Computed values

When a thin film exposing the (010) face of TaNbN2 (approximately 12 Å thick, indexed in the unit cell of the ordered structure) is calculated with DFT (PBE), the vacuum work function is 3.9 eV.
We ran rev-vdW-DF2 on the (100) surface of W3Mo2 (C2/m) (19.2 Å film) and found that its vacuum work function is 4.6 eV.
We ran DFT (PBEsol) on the ZrTiGe2 (010) surface (#38) (7.7 Å thick film) and found that its vacuum work function is 3.8 eV.
We ran AM05 on the (11-20) surface of GaSe (P63/mmc) (5.8 Å film) and found that its vacuum work function is 4.9 eV. As measured, GaSe (P-6m2) has a work function of 5.2 eV (ultraviolet photoemission in ultrahigh vacuum).
When the (100) surface of NbMo (Cmmm) (12.8 Å film) is calculated with DFT (PBEsol), the vacuum work function is 3.8 eV.
We ran DFT (PBE) on the (11-20) surface of Hf2CN (R-3m) (4.8 Å film) and found that its vacuum work function is 3.1 eV.
When the TiNiGe (010) surface (#62) (7.5 Å thick film) is calculated with r2SCAN meta-GGA, the vacuum work function is 4.5 eV.
When the Y2AlSi2 (100) surface (#71) (6.1 Å thick film) is calculated with PW91, the vacuum work function is 3.6 eV.
When the (100) surface of NiPb3P4 (I-42m) (8.9 Å film) is calculated with r2SCAN meta-GGA (remark: doubtful), the vacuum work function is 4.3 eV.
When the body-centered cubic Ta (001) surface (16.4 Å thick film) is calculated with DFT (PBEsol), the vacuum work function is 3.9 eV. When it is measured, the work function is 4.15 eV (single crystal, (001) face).
We ran r2SCAN meta-GGA on the ScCoSi (010) surface (#62) (4.0 Å thick film) and found that its vacuum work function is 3.4 eV.
We ran r2SCAN meta-GGA on the C14 TaCo2 (10-10) surface (8.1 Å thick film) and found that its vacuum work function is 4.3 eV.
When a sheet of SnGeBi4Se8 (Cm) (1 layer) is calculated with rev-vdW-DF2 (remark: doubtful), the vacuum work function is 5.8 eV.
When a (110) film of MgCd (about 8 Å thick, with Sc for the outermost Cd) is calculated with DFT (PBEsol), the vacuum work function is 3.5 eV.
When the WMoSi2 (10-10) surface (#164) (8.1 Å thick film) is calculated with PW91, the vacuum work function is 4.8 eV.
When the (100) surface of CoNi2Si6 (Immm) (3.8 Å film) is calculated with DFT (PBEsol), the vacuum work function is 4.7 eV.
When the (001) surface of low-temperature covellite (CuS) (21.9 Å thick film) is calculated with DFT (PBE), the vacuum work function is 3.7 eV.
When the (110) surface of rock-salt LuS (Fm-3m) (9.4 Å film) is calculated with WC, the vacuum work function is 2.7 eV.
We ran r²SCAN+rVV10 on a two-dimensional (2D) nanosheet of rhombohedral graphite (C) (3-layer stack) (remark: doubtful) and found that its vacuum work function is 4.3 eV. Experiment gives C (bilayer graphene, P63/mmc) a work function of 4.69 eV (few layers, 2 layers, 300 K, scanning Kelvin probe microscopy).
When the fcc Co (001) surface (3.5 Å thick film) is calculated with DFT (PBEsol), the vacuum work function is 4.8 eV. As measured, Co (fcc, Fm-3m) has a work function of 5 eV.
When a thin film exposing the (110) face of TaAl (slab thickness ca. 12 Å, Miller indices {100} in the underlying cubic lattice, Si substitution at the outermost Al positions) is calculated with DFT (PBE), the vacuum work function is 3.7 eV.
We ran DFT (PBEsol) on the FeB-type TiSi (100) surface (12.9 Å thick film) and found that its vacuum work function is 3.0 eV.
When S-site Br (BrS) (5-fold site) in a sheet of Sb4S3Te3 (site fraction 1/6) is calculated with r2SCAN meta-GGA (remark: doubtful), the vacuum work function is 4.2 eV.
We ran DFT (PBE) on the (100) surface of TiTaO4 (I-4m2) (5.9 Å film) and found that its vacuum work function is 3.5 eV.